Simulation summary

PBEsol gives CuWO3 (copper tungsten oxide) [Pm-3m, cubic] a density of states N(E) averaged over approximately EF ± 0.2 eV of 0.230 states/eV per atom, a GH of 41.65 GPa, a Young's modulus E in the Hill approximation of 118.2 GPa, a C11 of 495.2 GPa, a C12 of 115.7 GPa and a C44 of 3.29 GPa. vdW-DF-C09 predicts that D022 TaAl3 (uniaxial [001] strain of +2%) has a density of states N(E) averaged over approximately EF ± 0.2 eV of 0.163 states/eV per atom, a mean carrier speed at the Fermi energy of 3.502 10⁵ m/s, an energy difference ΔE with respect to the unstrained lattice of 5.100 meV per atom and a uniaxial stress (+ tensile, − compressive) of 5.085 GPa. SCAN gives Fe3Si (iron silicide) [Pm-3n, cubic] a density of states N(E) averaged over approximately EF ± 0.2 eV of 0.447 states/eV per atom, a spin polarization around the Fermi energy of -15.07 % and a maximum spin magnetic moment on a single atom of 2.600 μ_B. Experimentally, Fe3Si (Fm-3m) has an ordered moment of 1.2 μB (for Fe). optB88-vdW gives C1 Pb2 Si1 [R3m, rhombohedral] a density of states N(E) averaged over approximately EF ± 0.2 eV of 0.317 states/eV per atom and a mean carrier speed at the Fermi energy of 6.728 10⁵ m/s. r²SCAN predicts that B27 TiSi (-2.25% (001) biaxial strain) has a density of states N(E) averaged over approximately EF ± 0.2 eV of 0.272 states/eV per atom. revPBE gives Pb2ZrNbO6 (lead zirconium niobium oxide) [P4mm, tetragonal] a density of states N(E) averaged over approximately EF ± 0.2 eV of 0.267 states/eV per atom. r²SCAN gives AlSb (aluminum antimonide) [R-3m, rhombohedral] (under 2 GPa) a density of states N(E) averaged over approximately EF ± 0.2 eV of 0.487 states/eV per atom, a mean carrier speed at the Fermi energy of 14.48 10⁵ m/s, a C11 of 75.48 GPa, a C12 of 75.74 GPa, a C13 of 56.14 GPa and a C33 of 77.53 GPa. r²SCAN gives VMoSi4 [Cmmm] a density of states N(E) averaged over approximately EF ± 0.2 eV of 0.330 states/eV per atom. PBEsol gives ordered Hf0.5Zr0.5MoN2 [Pmm2, orthorhombic] (+1% (001) biaxial strain) a density of states N(E) averaged over approximately EF ± 0.2 eV of 0.312 states/eV per atom, an energy difference ΔE with respect to the unstrained lattice of 4.058 meV per atom and a half-trace of the in-plane stress tensor (compression negative) of 6.152 GPa. LDA gives PdS (palladium sulfide) [P63/mmc, hexagonal] a density of states N(E) averaged over approximately EF ± 0.2 eV of 0.506 states/eV per atom and a mean carrier speed at the Fermi energy of 3.713 10⁵ m/s. PBEsol gives Cd1 Fe1 O1 S1 [R3m, rhombohedral] (-1.5% axial strain along [0001] at fixed cross-section) (remark: doubtful: the average over energy may be far from the value at the Fermi level itself, and can even change the other way) a density of states N(E) averaged over approximately EF ± 0.2 eV of 0.699 states/eV per atom. PBEsol predicts that Ag3Sn4 intermetallic [I4/mmm, tetragonal] (keeping the Ag3In4 lattice) has a density of states N(E) averaged over approximately EF ± 0.2 eV of 0.461 states/eV per atom. TPSS predicts that VTaSi2 (vanadium tantalum silicide) [R-3m, rhombohedral] has a density of states N(E) averaged over approximately EF ± 0.2 eV of 0.795 states/eV per atom and a mean carrier speed at the Fermi energy of 3.549 10⁵ m/s. PBE predicts that Zr2InS3 (zirconium indium sulfide) [P-3m1, trigonal] (+1.6% biaxial strain parallel to (10-10), zero out-of-plane strain) has a density of states N(E) averaged over approximately EF ± 0.2 eV of 0.489 states/eV per atom, an energy difference ΔE with respect to the unstrained lattice of 3.187 meV per atom and a half-trace of the in-plane stress tensor (compression negative) of 1.396 GPa. optB86b-vdW gives C3 Ge2 Pb5 [P3m1, trigonal] (under 1 GPa) a density of states N(E) averaged over approximately EF ± 0.2 eV of 0.209 states/eV per atom. PBEsol gives Sn2Pb3Si3 (tin lead silicide) [R3m, rhombohedral] (-2% (0001) biaxial strain) (remark: doubtful: the k-mesh, or the interpolation on it, may be too coarse) a density of states N(E) averaged over approximately EF ± 0.2 eV of 0.131 states/eV per atom.